* orthorhombic Bi2S2Se (Immm): TASK average electron effective mass 0.21 mₑ
* tetragonal LiCa2NSe (P4/mmm): PBEsol (remark: doubtful) static dielectric constant 22.2
* rhombohedral Cs3TlF4 (R3m), (0001)-plane biaxial strain: -1%: TM strain energy per atom 0.736 meV per atom, avg. in-plane stress (+ = tension) -0.322 GPa
* tetragonal IrCoNi2Si2 (P4mm), constrained to the IrPdNi2Si2 lattice: PBEsol+DMFT largest long-lived d-shell local moment in the paramagnetic state 0.706 μ_B, largest instantaneous d-electron local moment 1.490 μ_B, QP mass enhancement 1.764
* GeSi7C2 (R3m): HSE03 N(E) within ~0.2 eV of EF 0.050 states/eV per atom
* tetragonal BiOBr: r2SCAN cell volume per atom 21.8 A^3/atom; vs lab value: volume = 20.64 Å³/atom (diffraction)
* tetragonal GaAl2PAs2 (I-4m2), uniaxial strain ε = -2% along [001]: PBEsol computed band gap Eg 1.22 eV
* tetragonal Y2CuZnP2O2 (P-4m2), constrained to the Y2CuZnAs2O2 lattice: r2SCAN softest optical mode frequency at q = 0 (negative if unstable) 34.59 cm⁻¹
* Sc4S7O (Cm): PBEsol average high-frequency dielectric constant 9.137, directionally averaged long-wavelength refractive index 3.023
* tetragonal Cs2KZrOH5 (I4mm): r2SCAN cell volume per atom 20.7 A^3/atom
* tetragonal CaFe2Si2N (I4/mmm): r2SCAN ΔEf -0.60 eV/atom
* α-PbO, uniaxial strain ε = -3% along [001]: r2SCAN+rVV10 lattice parameter a 4.009 Å, density 9.532 g cm⁻³, mean nearest-neighbour (NN) spacing 2.324 Å, shortest O–neighbor distance in the first coordination shell 2.324 Å, longest center-to-vertex distance in the O coordination polyhedron 2.324 Å, mean lateral strain ε_lat 0.436 %; vs lab value: unstrained PbO (litharge, P4/nmm): density = 9.14 g/cm³; unstrained PbO (red, tetragonal, P4/nmm): a = 3.99 Å (X-ray diffraction)